First-principles data

| compound | space group | method | volume [Å³/atom] | experiment |
|---|---|---|---|---|
| F$_{6}$KO$_{5}$Ta$_{3}$ | R32, rhombohedral | r²SCAN | 17 | - |
| Tc$_{4}$W | I4/m, tetragonal | r²SCAN | 15 | - |
| AgB$_{4}$Li$_{4}$ | P$\bar{3}$m1, trigonal | r²SCAN | 12 | - |
| Sr2PdTiO6 | R-3 | r²SCAN | 13 | - |
| O$_{2}$Zr | Pnma, orthorhombic | r²SCAN+rVV10 | 12 | O2Zr (P21/c): volume 11.88 Å³/atom (diffraction) |
| BaI$_{6}$In$_{4}$ | C2/m, monoclinic | r²SCAN+rVV10 | 44 | - |
| LaAlGeH | P4/nmm | GGA-PBEsol | 17 | - |
| AsCl$_{6}$Cs$_{2}$K | Fm$\bar{3}$m, cubic | r²SCAN+rVV10 | 32 | - |